Compound	Space group	System	Theory	Remark	Result	observed
Au₂NSr₄	I4/mmm, tetragonal	-	HISS	-	density of states within about 0.2 eV of the Fermi level 0.365 states/eV per atom	-
Pt₃RhZn₄	P4/mmm, tetragonal	Pd atom occupying a Pt lattice site (site 2 of 3), with 8.33% palladium	GGA-PBEsol	-	density of states within about 0.4 eV of the Fermi level 0.257 states/eV per atom	-
Au₃Yb₅	I4/mcm, tetragonal	neutral Au-on-Yb antisite (4-fold site), simulation box of 32 atoms	r²SCAN	-	mean outward shift of the defect site's first shell of neighbours 0.028 Å; largest shift of a host atom 0.276 Å	-
ordered Sb₂SSe₀.₅Te₁.₅	Cm, monoclinic	-	GAM	doubtful	mean electronic relative permittivity 23.76; long-wavelength refractive index (mean over directions) 4.875	-
CuCrS2	R3m	(11-20) surface, 6.9 Å film	SCAN	-	calculated band gap 0.34 eV	CuCrS2 (R3m): band gap 0.83 eV (nanostructure, UV-vis-NIR absorption)
Pb8S5Se3	Pm	neutral Se vacancy (site 3 of 3), 32-atom cell	HSE	-	calculated widest gap near the Fermi level 0.478 eV; calculated gap between filled and empty levels 0.478 eV; net spin moment of the cell 0.000 μB; largest spin moment on one atom 0.000 μB	-
(101̄1) Mn₂Te₃ surface	P6₃/mcm, hexagonal	slab thickness = 6.1 Å	GGA-PBEsol	-	work function 4.58 eV	-
α-cristobalite GeO2	P41212	(100) surface, 12.5 Å film	sX-LDA	-	calculated smallest direct gap 4.983 eV	bulk GeO2 (rutile, P42/mnm): optical gap 5.35 eV (direct-allowed transition)
Zr2Ti4MoN7	C2/m	(001) surface, 13.5 Å film	PET-MAD-S 1.6 (machine-learned potential)	-	surface energy 1.79 J/m²	-
RbSiH3	P21/m	(010) surface, 13.4 Å film	LDA	-	electron affinity 1.89 eV	-
AgGa₂Se₄	P4̄2m, tetragonal	neutral interstitial O atom, 28-site supercell, all Δμ = 0 relative to the elemental phases	HSE	doubtful: it includes the strain energy of another functional's geometry	formation energy -1.15 eV	-
Sc5Pd4Au	P4/mmm	-	HSE12	-	density of states within about 0.2 eV of the Fermi level 0.472 states/eV per atom	-
MoPd₂	I4/mmm, tetragonal	Cu atom occupying a Pd lattice site, 1 out of 18	r²SCAN	-	lattice constant a 2.732 Å; lattice constant c 11.92 Å; mean distance from the doped site to its 12 nearest neighbours 2.753 Å; change in volume per atom -0.656 %	-
MnNa₂Se₄Si	P4̄, tetragonal	neutral Si-on-Mn antisite (site 2 of 2), simulation box of 32 atoms	GW (G₀W₀@r2SCAN)	-	calculated widest gap near the Fermi level 2.470 eV; calculated gap between filled and empty levels 2.470 eV	-
(100) Al₃Pt surface	Pnma, orthorhombic	slab thickness = 10.2 Å	HSE12s	doubtful: it includes the strain energy of another functional's geometry	surface energy 1.64 J/m²	-
PtPd5As	P4/mmm	-	SCAN+rVV10	-	density of states within about 0.4 eV of the Fermi level 0.782 states/eV per atom	-
In2Ga4Te3S3	-	sheet	vdW-DF-C09	doubtful	ionization energy 5.49 eV	-
Al₆AuPd₅	P2/m, monoclinic	-	SCAN	-	density of states within about 0.4 eV of the Fermi level 0.263 states/eV per atom	-
Ti3S	Cmcm	Cl substituting for S, 1 in 6	GGA-PBEsol	-	density of states within about 0.4 eV of the Fermi level 0.820 states/eV per atom	-
In₂Te	P3̄m1, trigonal	-	LDA	doubtful	density of states within about 0.4 eV of the Fermi level 0.287 states/eV per atom	-
In2AlAs3	P-3m1	neutral As vacancy (next to 6 In), 24-atom cell	LDA	doubtful	density of states within about 0.4 eV of the Fermi level 0.374 states/eV per atom	-
thallous fluoride	-	thin film exposing the (010) face, thickness ≈ 9 Å, Cs substituted for the outermost Tl	HSE	-	ionization energy 4.86 eV	-
FeCo2Al3	P4/mmm	-	GGA-PBEsol	-	magnetic moment 0.06 μB per atom	-
Fe₄Sn₆Y	I4̄2m, tetragonal	-	HSE	-	calculated band gap 0.00 eV	-
Cd2Zn3STe4	R3m	(11-20) surface, 4.3 Å film	HSE	-	mean distance to the nearest neighbour 2.530 Å; distance between the film's outermost nuclei 3.031 Å; shortest distance between two atoms 2.271 Å	-
TaWS2Se2	R3m	-	rVV10	doubtful: the average over energy may be far from the value at the Fermi level itself, and can even change the other way	density of states within about 0.4 eV of the Fermi level 0.381 states/eV per atom	-
SrHfPd2	P4/mmm	-	AM05	-	density of states within about 0.4 eV of the Fermi level 0.587 states/eV per atom	-
Rb2In2As2O	C2/m	(010) surface, 10.7 Å film	HSE	-	ionization energy 4.32 eV	-
ordered MoSSe₀.₅Te₀.₅	Cm, monoclinic	atomically thin sheet, thickness 1 layer	r2SCAN+D3(BJ)	doubtful	ionization energy 5.87 eV	-
(100) AgAlGa₂La surface	I4̄m2, tetragonal	slab thickness = 4.3 Å	SG4	-	density of states within about 0.2 eV of the Fermi level 0.601 states/eV per atom	-
NiPtSi	P4/nmm, tetragonal	-	GGA-PBEsol	-	bulk modulus 235 GPa	-
Mo₅W₂	I4/mmm, tetragonal	neutral vacant W site, simulation box of 35 atoms	vdW-DF2	-	density of states within about 0.4 eV of the Fermi level 0.618 states/eV per atom	-